First-principles data

formula; symmetry; system; lab value; functional; remark; result
CrSb2F12; P-1; -; -; rev-vdW-DF2; -; highest spin moment of any atom 3.250 μ_B
Cd2ZnS3; I-4m2; -; -; HSE06@PBE; -; calculated band-gap energy 2.16 eV
CdSn2ZnO4; P4mm; -; -; rVV10; -; E_f -1.23 eV atom⁻¹
MnHgSe₂; Cm; under uniaxial strain of +1% in the [001] direction; -; DFT (PBE); -; "longest Mn bond length in the first coordination shell 2.576 Å; average Poisson strain -0.352 %"
Ga6PNAs3Sb; Cm; +1% biaxial strain in the (010) plane, other dimensions held; -; DFT (PBE); -; "DOS within ~0.4 eV of E_F 0.092 states/eV per atom; strain energy per atom 2.215 meV atom⁻¹; avg. in-plane stress (+ = tension) 1.548 GPa"
Al₂InGa₃N₃Sb₃; P31m; -; -; DFT-LDA; -; DOS within ~0.4 eV of E_F 0.220 states/eV per atom
vacancy-ordered double perovskite Cs₂PtCl₆; -; under uniaxial strain of +0.5% in the [111] direction; unstrained Cs2PtCl6 (cubic I1_1, Fm-3m): refractive index = 1.757 (at 589 nm); DFT (PBEsol); -; "lowest Γ-point phonon frequency excluding acoustic modes (imaginary reported as negative) 48.49 cm^-1; average high-frequency dielectric constant 3.235; directionally averaged long-wavelength refractive index 1.799"
MgCd₂STe₂; Imm2; (100) biaxial strain, ε = +1%; -; DFT (PBE); -; calculated minimum direct band gap 0.763 eV
trigonal Mg₃As₂; -; -; -; DFT (PBEsol); -; compression modulus 57 GPa
Na2TaNbO6; R3; -; -; MACE-MPA-0+D3(BJ) (machine-learned potential); -; "Hill-averaged shear modulus G_H 42.71 GPa; Young's modulus (Voigt–Reuss–Hill average) 109.2 GPa; elastic stiffness c11 196.5 GPa; elastic stiffness c12 87.88 GPa; elastic stiffness c13 30.99 GPa; elastic stiffness c33 106.3 GPa"
ordered Sn₀.₅Si₀.₅O₂; Cmmm; -; -; DFT-LDA; -; average volume per atom 9.6 Å³/atom
BAl₅P₆; Cm; -; -; DFT (PBE); -; E_f -0.47 eV atom⁻¹
In2NAs; P3m1; -; -; DFT (PBEsol); doubtful; average Fermi velocity 3.355 10⁵ m/s
NaLiCu2O4; P-1; -; -; DFT (PBE); doubtful; directional harmonic mean hole mass ⟨1/m_h*⟩⁻¹ 2.948 m0
In; P6/mmm; -; In (I4/mmm): volume = 26.14 Å³/atom (diffraction); PET-OMAD-S (machine-learned potential); -; average volume per atom 26.2 Å³/atom
SrSi₂; P-3m1; -; -; PET-OMat-S (machine-learned potential); -; lowest Γ-point phonon frequency excluding acoustic modes (imaginary reported as negative) 152.9 cm^-1
MgSnAs₂; R3m; under uniaxial strain of +1.5% in the [11-20] direction; -; DFT (PBEsol); doubtful: the k-mesh, or the interpolation on it, may be too coarse; DOS within ~0.2 eV of E_F 0.079 states/eV per atom
zinc-blende GaN; -; -; -; WC; doubtful: it includes the strain energy of another functional's geometry; total energy per atom referenced to the wurtzite (B4) structure 5.27 meV atom⁻¹
CaSi₂; Pnma; -; CaSi2 (P-3m1): volume = 22.25 Å³/atom (diffraction); PET-MAD-S 1.6 (machine-learned potential); -; average volume per atom 22.7 Å³/atom
YSc₂N₃; Cmcm; under uniaxial strain of -2.25% in the [010] direction; -; DFT (PBE); -; "longest N bond length in the first coordination shell 2.363 Å; average Poisson strain 0.924 %"
BaAuInAs₂; P3m1; under uniaxial strain of -3% in the [0001] direction; -; MACE-MPA-0 (machine-learned potential); -; "strain energy per atom 3.458 meV atom⁻¹; uniaxial stress (tension positive) -1.357 GPa"
CoNiCu₂; Pmm2; -; -; WC; -; "DOS within ~0.2 eV of E_F 0.908 states/eV per atom; spin polarization P close to the Fermi level -54.48 %; highest spin moment of any atom 1.701 μ_B"
NiSi; Pmmn; under uniaxial strain of +1.5% in the [010] direction; -; DFT (PBE); -; "DOS within ~0.2 eV of E_F 0.272 states/eV per atom; average Fermi velocity 5.765 10⁵ m/s"
Ni2VSi; Pmm2; -; -; DFT (PBE); without LO-TO splitting; highest phonon wavenumber at q = 0 (without LO–TO splitting) 329 cm^-1
Pb₂HfSnO₆; Pmm2; +1.6% uniaxial deformation along [100], cell otherwise fixed; -; HSE06@PBE; -; calculated minimum direct band gap 3.635 eV
ordered As₂S₁.₅Se₁.₅; -; nanosheet, in the Sb₄S₃Se₃ lattice; -; PBE+D3; -; calculated band-gap energy 0.49 eV
Sc₂Sb₂Se₃Te₃; Cm; -; -; PBE+D3(BJ); doubtful; CBM effective mass 1.18 m0
Co₁₀Pd₅Ni; Pm; under uniaxial strain of +1% in the [001] direction; -; EAM (force field); -; average volume per atom 12.5 Å³/atom
PbF₄; I4/mmm; at a pressure of 8 GPa; -; HSEsol; -; calculated band-gap energy 3.67 eV
SrCeO₃; P3m1; biaxially strained by +2.4% in the (0001) plane, cell otherwise fixed; -; PBE+D3; -; "strain energy per atom 15.10 meV atom⁻¹; avg. in-plane stress (+ = tension) 6.363 GPa"
CaFCl; P4/nmm; (001) biaxial strain, ε = -1.5%; unstrained CaFCl (rorisite, P4/nmm): refractive index = 1.635 (at 589 nm, along c); DFT-LDA; -; "lowest Γ-point phonon frequency excluding acoustic modes (imaginary reported as negative) 154.5 cm^-1; average high-frequency dielectric constant 3.268; directionally averaged long-wavelength refractive index 1.808; refractive index difference n_e − n_o -0.035"
Sc7BN8; Cmmm; -; -; PET-OMAD-S (machine-learned potential); -; lowest Γ-point phonon frequency excluding acoustic modes (imaginary reported as negative) -590.2 cm^-1